Formula, Space group, System, lab value, Theory, Remark, Highest optical phonon frequency at Γ [cm⁻¹]
SrLaAg2Ga2, "P-3m1, No. 164", -, -, HSE06, doubtful: it relaxed to a cell whose proportions differ from the given one's by over 8%; without LO-TO splitting, 153
Ga3BN2P2, P-4m2, -, -, MACE-MPA-0 (machine-learned potential), without LO-TO splitting, 464
Ba2SH2, "P-3m1, No. 164", at 1.5 GPa, -, PBEsol, without LO-TO splitting, 771
Ag2InGaSe4, I-4, -, -, PBEsol, without LO-TO splitting, 232
antifluorite Li2O, -, +1.5% uniaxial strain along [001], "unstrained Li2O (antifluorite, Fm-3m): highest zone-centre phonon = 520 cm⁻¹ (powder, Raman spectroscopy)", PET-OMAD-S (machine-learned potential), without LO-TO splitting, 536
Cd4HgSeTe4, I-4, -, -, PBEsol, without LO-TO splitting, 174
Ba2SnGe, "Amm2, No. 38", -, -, PBEsol, without LO-TO splitting, 165
Y3Sb2Te, "P-3m1, No. 164", -, -, LDA, without LO-TO splitting, 187
Ti3MgC, "Pm-3m, No. 221", -, -, r2SCAN, without LO-TO splitting, 638
La2PtCuN, P4/mmm, -, -, PET-OMat-S (machine-learned potential), without LO-TO splitting, 638
Sr4Bi2O, I4mm, -, -, PBEsol, without LO-TO splitting, 270
chalcopyrite MgSiN2, "I-42d, No. 122", +4.5% uniaxial strain along [110], "unstrained MgSiN2 (wurtzite-derived orthorhombic, Pna21): highest zone-centre phonon = 1026 cm⁻¹ (powder, Raman)", PBEsol, without LO-TO splitting, 858
Y2In3Al3, "Pmmm, No. 47", -, -, MACE-MPA-0 (machine-learned potential), without LO-TO splitting, 212
Rb2Pt, Fm-3m, -, -, LDA, without LO-TO splitting, 83
Sc4SiSeS2, "P2/m, No. 10", -, -, PET-OMat-S (machine-learned potential), without LO-TO splitting, 359
CsKRb2Na4Te4, "I4mm, No. 107", -, -, r2SCAN, without LO-TO splitting, 189
LiSO3F, "C2/m, No. 12", -0.75% biaxial strain in the (001) plane, -, CHGNet 0.3.0+D3(BJ) (machine-learned potential), without LO-TO splitting, 1251
SnSe2, I-42d, -, -, PET-OMat-S (machine-learned potential), without LO-TO splitting, 230
CaLaPdCu, "Amm2, No. 38", -, -, SevenNet-0 (machine-learned potential), without LO-TO splitting, 144
WPt5, "P-62m, No. 189", at 4.5 GPa, -, EAM (force field), without LO-TO splitting, 156
1T-PtSe2, -, +0.5% uniaxial strain along [11-20], -, LDA, doubtful: it relaxed to a cell whose proportions differ from the given one's by over 8%; without LO-TO splitting, 220
C15 TaV2, "Fd-3m, No. 227", -1.6% biaxial strain in the (111) plane, -, PET-MAD-S 1.6 (machine-learned potential), without LO-TO splitting, 339
TlLiCd3O4, "Cm, No. 8", -, -, r2SCAN, without LO-TO splitting, 537
Co3Ag2Sn, "C2/m, No. 12", -, -, PET-OMat-S (machine-learned potential), without LO-TO splitting, 223
Ta7Mo, "Cmmm, No. 65", -0.8% biaxial strain in the (010) plane, -, PBEsol, without LO-TO splitting, 203
YbCd2Sb2, "P-3m1, No. 164", -, -, PBEsol, without LO-TO splitting, 139
NbAl4, "R-3m, No. 166", -, -, optB88-vdW, without LO-TO splitting, 341
Sr2AlAsO6, "Fm-3m, No. 225", +2% uniaxial strain along [111], -, r2SCAN, without LO-TO splitting, 783
Li2GeSeTe, "P2_1/m, No. 11", -, -, r2SCAN, without LO-TO splitting, 403
Mg2Cd3ZnTe6, "C222, No. 21", -, -, PET-OMAD-S (machine-learned potential), without LO-TO splitting, 257
FeB-type MnB, "Pnma, No. 62", -2% biaxial strain in the (100) plane, -, r2SCAN, without LO-TO splitting, 823
Bi3SbSe2Te4, "R3m, No. 160", "+1.5% uniaxial strain along [1-100], other dimensions held", -, rVV10, without LO-TO splitting, 156